Computed values

crystal, symmetry, system, method, remark, result, experimental value
LiSrBi2, P4/nmm, -, r2SCAN, -, volume 30.3 Å³/atom, -
CsPSe3, C2/c, -, r2SCAN+rVV10, -, density 4.06 g/cm³; energy above competing phases 62 meV/atom; cohesive energy 3.10 eV/atom, -
211 MAX phase Zr2AlC, -, -, r2SCAN+rVV10, -, net moment 0.00 μB/atom, -
LaRu, Pnma, -, r2SCAN, -, "spin polarisation of the current, negative for the minority spin 0.0 %; lowest plasma frequency of any direction 1.35 eV; highest plasma frequency of any direction 1.81 eV; resistivity times mean free path 46.2 10⁻¹⁶ Ω m²; resistivity times mean free path, along the best axis 36.5 10⁻¹⁶ Ω m²; resistivity times mean free path, along the worst axis 62.3 10⁻¹⁶ Ω m²", -
Cs2KYCl6, Fm-3m, -, r2SCAN+rVV10, -, energy of formation -2.54 eV/atom, -
MoO3 (molybdic oxide), P31m, -, PBEsol, -, volume 15.2 Å³/atom, MoO3 (Pnma): volume = 12.69 Å³/atom (diffraction)
HgGa2O4, Fd-3m, temperature: 300, "PET-OMAD, anharmonic (SCPH), on a structure that the potential relaxed and DFT didn't", -, lowest static frequency in the superlattice at 300 K by SCPH in a learned potential 41 cm⁻¹; static frequency of the softest mode that doubles the cell at 300 K by SCPH in a learned potential 41 cm⁻¹; anharmonicity σ at 300 K by SCPH in a learned potential 0.28; vibrational free energy at 300 K by SCPH in a learned potential 25.8 meV per atom; temperature from which it is stable by SCPH in a learned potential 0.0 K, -
Be2ThTe4, Cccm, "temperature: 300, grain: 50", "Boltzmann equation in PET-MAD, on a structure that the potential relaxed and DFT didn't", -, "mean lattice thermal conductivity at 300 K by the Boltzmann equation in a learned potential 3.73 W/(m K); lattice thermal conductivity in its best direction at 300 K by the Boltzmann equation in a learned potential 3.89 W/(m K); lattice thermal conductivity in its worst direction at 300 K by the Boltzmann equation in a learned potential 3.62 W/(m K); ratio of the best direction's lattice thermal conductivity to the worst's at 300 K by the Boltzmann equation in a learned potential 1.07; mean lattice thermal conductivity with one isotope of each element at 300 K by the Boltzmann equation in a learned potential 3.80 W/(m K); mean width of the phonons, as a share of their frequency, at 300 K by the Boltzmann equation in a learned potential 0.9 %", -
CaY5Cu2Zn2, P4/mmm, -, "a learned potential, which relaxed it where DFT didn't", -, "volume, as a learned potential alone relaxes it 24.60 Å³ per atom; formation energy, as a learned potential alone relaxes it -0.203 eV per atom; energy above rivals, as a learned potential alone relaxes it 47 meV per atom", -
InTeBr, P21/c, -, r2SCAN+rVV10, -, density 5.13 g/cm³; energy above competing phases -10 meV/atom; cohesive energy 2.90 eV/atom, -
Sc2CO, P4/mmm, -, r2SCAN, -, calculated band gap 0.00 eV, -
SbOCl, Pnma, -, HSE06, -, calculated least direct gap 3.97 eV, -
BaIr2C, P4/mmm, -, r2SCAN, -, volume 20.8 Å³/atom, -
KSbCl6, C2/c, -, HSE06, -, calculated least direct gap 3.40 eV, -
HgBO2, C2, -, HSE06, without LO-TO splitting, top optical phonon 1413 cm-1, -
Sm2B3C2, Cmmm, -, r2SCAN, -, volume 12.9 Å³/atom, -
RbSeO2F, Cc, -, r2SCAN, -, net moment 0.00 μB/atom, -
LiB3N3Br, P-6, -, HSE06, -, calculated band gap 5.19 eV, -
Mg2Au2Sn, P-3m1, -, r2SCAN, -, net moment 0.00 μB/atom, -
Ba2IrNbO6, Fm-3m, -, derived from perturbation theory for the dielectric response (r2SCAN), -, largest principal refractive index 2.62; largest principal Born charge of Nb 8.85 e, -
Mg2ZnAs2, P4_2/nmc, -, HSE06, -, calculated band gap 0.99 eV, -
PtO2 (platinic oxide), C2/m, -, HSE06, -, calculated band gap 2.27 eV, "PtO2 (P-3m1): band gap = 1.3 eV (film, optical)"
Cr(SH)S, R3m, -, r2SCAN+rVV10, -, "hole mass in the heaviest direction 17.99 mₑ; holes' distance to the next band at their edge 0.10 eV; electrons' least distance to the next band, among the states near their edge 0.59 eV; holes' least distance to the next band, among the states near their edge 0.00 eV", -
Heusler LiAg2In, -, -, PBEsol with the coupling to phonons, -, Sommerfeld coefficient γ 3.64 mJ/(mol K²), -